{"formula": "orthorhombic MoIrSiGe", "sg": "#25", "case": "external pressure of 6 GPa", "xc": "r2SCAN", "atomic volume [Å3/atom]": 14}
{"formula": "trigonal Sn₃SSe₅", "sg": "#156", "case": "+2% isotropic strain within the (0001) plane", "lab value": "unstrained Sn3SSe5 (alloy, P-3m1): optical gap 1.41 eV (300 K, piezoreflectance)", "xc": "HSE06@PBE", "calculated min. direct gap [eV]": 1.054}
{"formula": "orthorhombic InTe", "sg": "#58", "lab value": "InTe (I4/mcm): Debye temperature 169 K (single crystal, calorimetric, T^3 term of the specific heat)", "xc": "MACE-MPA-0 (machine-learned potential)", "remark": "doubtful: it relaxed to a cell whose proportions differ from the given one's by over 8%", "Hill-averaged shear modulus GH [GPa]": 10.03, "VRH-averaged elastic modulus E [GPa]": 25.57, "Poisson's ratio (Voigt–Reuss–Hill average)": 0.275, "aggregate compressional wave velocity VP [km/s]": 2.333, "speed of sound (shear waves, polycrystal) [km/s]": 1.300, "Debye temperature from elastic constants [K]": 133.1}
{"formula": "tetragonal TiO₂", "sg": "#136", "case": "cell parameters taken from SnO₂", "lab value": "unstrained TiO2 (rutile, P42/mnm): smallest direct gap 3.2 eV", "xc": "HSE06", "calculated min. direct gap [eV]": 3.002}
{"formula": "tetragonal Ba₄Zr₃SnO₁₂", "sg": "#123", "case": "+1% isotropic strain within the (001) plane", "xc": "PBEsol", "CBM effective mass [m0]": 0.59}
{"formula": "tetragonal In₂AlSb₃", "sg": "#119", "xc": "PET-OMat-S (machine-learned potential)", "Hill-averaged shear modulus GH [GPa]": 20.29, "VRH-averaged elastic modulus E [GPa]": 52.01, "single-crystal elastic constant C11 [GPa]": 71.00, "single-crystal elastic constant C12 [GPa]": 17.24, "single-crystal elastic constant C13 [GPa]": 31.13, "single-crystal elastic constant C33 [GPa]": 56.94}
{"formula": "CuWO4", "sg": "P-1", "case": "-1.5% biaxial strain in the (010) plane", "xc": "PBE", "net magnetic moment μ [μB per atom]": 0.2}
{"formula": "rutile-type ZrO2", "sg": "P42/mnm", "lab value": "ZrO2 (phase not stated): static permittivity 25 (gate dielectric)", "xc": "PBE", "static dielectric constant κ": 41}
{"formula": "TiMoS4", "sg": "P-6m2", "case": "+1.5% uniaxial strain along [1-100], other dimensions held", "xc": "LDA", "calculated band-gap energy [eV]": 0.0}
{"formula": "Rh", "case": "external pressure of 9 GPa", "lab value": "Rh (fcc, Fm-3m) at ambient pressure: a = 3.805 Å, density 12.4 g/cm³ (293 K)", "xc": "PBEsol", "a [Å]": 3.748, "crystal density [g/cm3]": 12.98, "average nearest-neighbour interatomic distance [Å]": 2.650, "d_min(Rh–first shell) [Å]": 2.650, "maximum first-shell Rh–neighbour separation r_max [Å]": 2.650, "volumetric change [%]": -2.784}
{"formula": "Au2Mg", "sg": "I4/mmm", "xc": "MACE-MPA-0 (machine-learned potential)", "wavenumber of the lowest-lying optical phonon at the Brillouin zone centre (negative if imaginary) [cm-1]": 76.42}
{"formula": "monoclinic ordered Mg₀.₅Cd₀.₂₅Zn₀.₂₅O", "sg": "#6", "case": "shear strain of +2.25% between the [001] and [010] directions", "xc": "AM05", "E(ε) − E(0) [meV atom⁻¹]": 0.616, "shear stress σs [GPa]": 0.668}
{"formula": "hexagonal ordered Ta₀.₅Nb₀.₅WS₂Se₂", "sg": "#187", "xc": "PBE", "calculated band-gap energy [eV]": 0.0}
{"formula": "μ-Nb6Co7", "sg": "R-3m", "case": "+2% biaxial strain in the (0001) plane", "xc": "PET-OMat-S (machine-learned potential)", "E(ε) − E(0) [meV atom⁻¹]": 11.64, "mean in-plane stress (negative in compression) [GPa]": 6.405}
{"formula": "tetragonal PtRh₃CuAl₃", "sg": "#99", "xc": "PET-OMat-S (machine-learned potential)", "single-crystal elastic constant C44 [GPa]": 104.1, "Poisson's ratio (Voigt–Reuss–Hill average)": 0.315, "aggregate compressional wave velocity VP [km/s]": 5.449, "speed of sound (shear waves, polycrystal) [km/s]": 2.834, "Debye temperature from elastic constants [K]": 395.5}
{"formula": "orthorhombic SbNbF₈", "sg": "#65", "xc": "rSCAN", "calculated band-gap energy [eV]": 2.1}